Na3AsS4 [I-43m] / PBEsol / shear modulus (Hill average) 7.79 GPa / Young's modulus (Hill average) 21.30 GPa / elastic constant C11 49.50 GPa / elastic constant C12 15.42 GPa / elastic constant C44 4.33 GPa
Cs2MnF6 [Fm-3m] / HSE06 / theoretical band gap 5.3 eV
BSb, two-dimensional crystal / SCAN / electron affinity 4.2 eV
Tl3SbCl6 [Fm-3m], at 6 GPa / PBE / volume 30 Å³ per atom
ZrTi2VSi4 [Pmm2], on the lattice of TaTi2VSi4 / PBEsol / mean distance to the nearest neighbour 2.548 Å / mean distance from the Zr site to its 12 nearest neighbours 2.774 Å
ordered Sn0.5Si0.5C [P63mc] / LDA / hole mass (harmonic mean over directions) 0.511 m_e
BaSnZrNbO6 [F-43m] / PBEsol / density 6.468 g/cm³ / mean distance to the nearest neighbour 2.193 Å / lattice constant a 8.196 Å / mean distance from the Sn site to its 12 nearest neighbours 2.898 Å
TeSe3 [P4/mmm] / PET-OMAD-S (machine-learned potential) / volume 24 Å³ per atom
LuGa2AlO6 [Cm], +3% biaxial strain in the (001) plane / HSE06@PBE / theoretical band gap 3.9 eV
Li2SrTa2S7 [I4/mmm] / AM05 / theoretical band gap 0.0 eV
CV2 [P-3m1], +2.25% biaxial strain in the (0001) plane, other dimensions held / r2SCAN (remark: without LO-TO splitting) / top optical phonon 647 cm⁻¹
EuSr3Ta2O9 [P-3m1] / PBE+U / volume 16 Å³ per atom
Pb4P [I4/mmm] / PET-MAD-S 1.6 (machine-learned potential) / elastic constant C44 5.16 GPa
Na2NiO2 [I4/mmm] / PBE / density 2.314 g/cm³ / mean distance to the nearest neighbour 1.965 Å / lattice constant a 4.481 Å / lattice constant c 9.770 Å / shortest distance from Ni to another atom 1.702 Å
Sc2GeSiO7 [Cm], +0.8% biaxial strain in the (001) plane / PBEsol / energy relative to the unstrained cell 0.837 meV/atom / mean in-plane stress, positive in tension 1.453 GPa
Cd4Zn2S3Se3 [P3m1] / PBE+D3 / hole mass (harmonic mean over directions) 0.301 m_e
Si2CGe [Pmn21] / GFN1-xTB (tight binding) / density of states within about 0.2 eV of the Fermi level 0.058 states/eV per atom
Tb3Al [Pm-3m], -2% uniaxial strain along [111] / SevenNet-0 (machine-learned potential) / volume 27 Å³ per atom
TaHf4C2N3 [R-3m] / PET-OMAD-S (machine-learned potential) / volume 11 Å³ per atom
ordered CdS0.4Se0.4Te0.2 [I-4m2] / r2SCAN / energy of formation -0.7 eV per atom
HfZrSe3O3 [Pm] / PBE+D3(BJ) / mean distance from the O site to its first shell of neighbours 2.018 Å
TlGaS2, two-dimensional crystal / PBEsol (remark: without LO-TO splitting) / top optical phonon 321 cm⁻¹
Fe5B2Si [I4/mcm], +0.75% uniaxial strain along [001] / PBE / mean transverse strain -0.220 %
WN [P63/mmc] / SevenNet-l3i5 (machine-learned potential) / volume 10 Å³ per atom [experiment: WN (P-6m2): volume = 10.23 Å³/atom (diffraction)]